Cs2Hg6S7 (P42nm) by HSEsol => ΔE_f -0.54 eV/atom
Be5NiN3 (P-6m2) by r²SCAN => ρ_calc 3.41 g/cm^3, cohesion energy 4.98 eV/atom, density of states at the Fermi energy 0.14 per eV per atom
IrBr3 (iridium(III) bromide) (R-3) by r²SCAN+D4 => net magnetization 0.00 μ_B/atom
CuCl (cuprous chloride) (I41/a) by HSE => computed VBM–CBM gap 3.18 eV [experiment: CuCl (F-43m): band gap 3.4 eV]
MnPdCl6 (R-3) by PBE+U => ρ_calc 3.34 g/cm^3
Co5K3S9 (Cm) by r²SCAN => ρ_calc 3.70 g/cm^3, energy relative to competing phases 113 meV/atom, cohesion energy 3.74 eV/atom
RbNiCl3 (rubidium nickel chloride) (Pm-3m) by r²SCAN => ρ_calc 3.66 g/cm^3, energy relative to competing phases 53 meV/atom, cohesion energy 3.39 eV/atom
Al4Cr2Sc (I4/mmm), spin-paired calculation by r²SCAN => computed VBM–CBM gap 0.00 eV
Hf2Ni2Sn (P63/mmc) by r²SCAN => ΔE_f -0.41 eV/atom
NaCrF4 (P21/c) by r²SCAN+U => largest local moment 2.35 μB, net magnetization 0.00 T, energy of the lowest non-ferromagnetic order relative to the ferromagnetic state -3 meV per magnetic atom
Ba4Fe3NbO12 (R-3m) by r²SCAN+U => ΔE_f -2.57 eV/atom
B6Fe4O13 (P1) by r²SCAN+U => largest local moment 3.40 μB, net magnetization 0.00 T, energy of the lowest non-ferromagnetic order relative to the ferromagnetic state -20 meV per magnetic atom
Co6P3ScSi (P-6m2) by r²SCAN => incompressibility 207 GPa
FeSi2U (Immm) by r²SCAN => ρ_calc 8.89 g/cm^3, cohesion energy 5.23 eV/atom, density of states at the Fermi energy 0.57 per eV per atom
LiMn4N4 (I4/m) by r²SCAN => cell volume per atom 10.4 Å^3/atom
AtIBr (P-1) by r²SCAN+rVV10 => cell volume per atom 44.0 Å^3/atom
Sr2MnMoO6 (I4/m) by r²SCAN => largest local moment 4.01 μB, net magnetization 0.00 T, energy of the lowest non-ferromagnetic order relative to the ferromagnetic state -37.6 meV per magnetic atom [experiment: Sr2MnMoO6 (P21/c): ordered moment 4.17 μB (for Mn, 1.8 K, neutron powder diffraction)]
CdF6Pb (R-3) by HSE => computed VBM–CBM gap 4.30 eV
U5Ge3Si (P63/mcm) by GGA-PBE => net magnetization 0.00 μ_B/atom
B2GaO6Y (R-3) by r²SCAN => incompressibility 177 GPa
LiV2F7 (Immm) by r²SCAN+rVV10 => cell volume per atom 10.2 Å^3/atom
LiBiO2 (Cc) by HSE => computed min. direct gap 1.99 eV
rutile stannic oxide by HSE => bulk modulus calculated with the HSE06 hybrid functional 211 GPa, G_HSE06 101 GPa, Young's modulus calculated with HSE06 262 GPa [experiment: bulk modulus 203 GPa (polycrystal, 293 K, adiabatic), shear modulus 101.7 GPa, Young's modulus 230 GPa (typical, dense ceramic)]
AgF6KNi2 (Fm-3m) by r²SCAN+U fit to orders => magnon band width W_mag (fit to spin configurations) 74 meV, Curie–Weiss temperature Θ_CW from exchange parameters fitted to magnetic orderings -311 K, spin-wave velocity (total-energy mapping) 25.9 km s⁻¹, mean-field T_N from exchange constants fitted to magnetic orderings 290 K